Computed values

[PET-MAD-S 1.6 (machine-learned potential)] Sn3SiSe8 (space group C2/m): isotropic shear modulus μ (Hill approximation) = 20.43 GPa, Young's modulus E in the Hill approximation = 53.41 GPa
[PET-OMAD-S (machine-learned potential)] CsCl-type YZn: isotropic shear modulus μ (Hill approximation) = 30.30 GPa, Young's modulus E in the Hill approximation = 77.68 GPa, elastic stiffness c11 = 83.12 GPa, elastic stiffness c12 = 47.38 GPa, elastic stiffness c44 = 43.16 GPa, Poisson's ratio (Hill) = 0.282 [experiment: C11 94 GPa, C12 46.5 GPa (single crystal, single-crystal measurement), C44 47.3 GPa (single crystal, single-crystal measurement)]
[MACE-MPA-0 (machine-learned potential)] Ge2Si3C3Sn2 (space group P3m1): isotropic shear modulus μ (Hill approximation) = 36.28 GPa, Young's modulus E in the Hill approximation = 97.44 GPa, elastic stiffness c11 = 150.8 GPa, elastic stiffness c12 = 81.19 GPa, elastic stiffness c13 = 67.35 GPa, elastic stiffness c33 = 199.4 GPa
[SevenNet-0 (machine-learned potential)] MgTiB4 (space group Pmmm): isotropic shear modulus μ (Hill approximation) = 112.5 GPa, Young's modulus E in the Hill approximation = 284.6 GPa
[PET-OMat-S (machine-learned potential)] rhombohedral GeTe: isotropic shear modulus μ (Hill approximation) = 19.42 GPa, Young's modulus E in the Hill approximation = 47.71 GPa, elastic stiffness c11 = 71.47 GPa, elastic stiffness c12 = 20.04 GPa, elastic stiffness c13 = 18.89 GPa, elastic stiffness c33 = 29.57 GPa [experiment: shear modulus 23.4 GPa (ultrasonic pulse-echo time of flight), Young's modulus 50.9 GPa (resonant ultrasound spectroscopy at room temperature)]
[PET-OMat-S (machine-learned potential)] Sb2CoFeO6 (space group R3): isotropic shear modulus μ (Hill approximation) = 37.51 GPa, Young's modulus E in the Hill approximation = 97.05 GPa, elastic stiffness c11 = 185.0 GPa, elastic stiffness c12 = 85.44 GPa, elastic stiffness c13 = 24.60 GPa, elastic stiffness c33 = 111.8 GPa
[EAM (force field)] Ni3Pd (space group P-6m2): isotropic shear modulus μ (Hill approximation) = 54.99 GPa, Young's modulus E in the Hill approximation = 146.0 GPa, elastic stiffness c11 = 240.2 GPa, elastic stiffness c12 = 124.6 GPa, elastic stiffness c13 = 79.19 GPa, elastic stiffness c33 = 228.0 GPa
[PBE] MgGeN2 (space group R3m): isotropic shear modulus μ (Hill approximation) = 68.99 GPa, Young's modulus E in the Hill approximation = 175.7 GPa, elastic stiffness c11 = 244.3 GPa, elastic stiffness c12 = 86.22 GPa, elastic stiffness c13 = 52.75 GPa, elastic stiffness c33 = 288.6 GPa
[PET-MAD-S 1.6 (machine-learned potential)] Y6ScInN8 (space group C2/m): isotropic shear modulus μ (Hill approximation) = 109.7 GPa, Young's modulus E in the Hill approximation = 266.5 GPa, Poisson's ratio (Hill) = 0.214, vL (polycrystal) = 7.119 km s⁻¹, polycrystalline shear wave velocity = 4.292 km s⁻¹, θD^el = 585.8 K
[PET-OMat-S (machine-learned potential)] Ge3Sn3N8 (space group R3): isotropic shear modulus μ (Hill approximation) = 55.98 GPa, Young's modulus E in the Hill approximation = 145.8 GPa, elastic stiffness c11 = 202.2 GPa, elastic stiffness c12 = 73.23 GPa, elastic stiffness c13 = 74.85 GPa, elastic stiffness c33 = 265.5 GPa
[PBEsol] Cs2InCuO2 (space group C2/m): isotropic shear modulus μ (Hill approximation) = 5.06 GPa, Young's modulus E in the Hill approximation = 13.49 GPa, Poisson's ratio (Hill) = 0.333, vL (polycrystal) = 2.156 km s⁻¹, polycrystalline shear wave velocity = 1.078 km s⁻¹, θD^el = 115.5 K
[PBE] Ga2AlInO6 (space group R3): isotropic shear modulus μ (Hill approximation) = 85.82 GPa, Young's modulus E in the Hill approximation = 223.0 GPa, elastic stiffness c11 = 341.6 GPa, elastic stiffness c12 = 153.9 GPa, elastic stiffness c13 = 101.4 GPa
[PET-MAD-S 1.6 (machine-learned potential)] K5Cl4I (space group P4/mmm): isotropic shear modulus μ (Hill approximation) = 8.12 GPa, Young's modulus E in the Hill approximation = 20.67 GPa, elastic stiffness c11 = 24.62 GPa, elastic stiffness c12 = 11.81 GPa, elastic stiffness c13 = 5.04 GPa, elastic stiffness c33 = 44.97 GPa
[PET-OMat-S+D3(BJ) (machine-learned potential)] PTaBr8 (space group P2/m): isotropic shear modulus μ (Hill approximation) = 10.10 GPa, Young's modulus E in the Hill approximation = 25.08 GPa, Poisson's ratio (Hill) = 0.241
[MACE-MPA-0+D3(BJ) (machine-learned potential)] In3SbP2 (space group Cc): isotropic shear modulus μ (Hill approximation) = 22.87 GPa, Young's modulus E in the Hill approximation = 61.00 GPa, Poisson's ratio (Hill) = 0.334, Vickers hardness (empirical model) = 3.453 GPa, vL (polycrystal) = 4.210 km s⁻¹, polycrystalline shear wave velocity = 2.104 km s⁻¹
[MACE-MPA-0 (machine-learned potential)] TiSiN2O (space group Cm): isotropic shear modulus μ (Hill approximation) = 56.48 GPa, Young's modulus E in the Hill approximation = 142.0 GPa, Poisson's ratio (Hill) = 0.257, vL (polycrystal) = 7.564 km s⁻¹, polycrystalline shear wave velocity = 4.326 km s⁻¹, θD^el = 605.5 K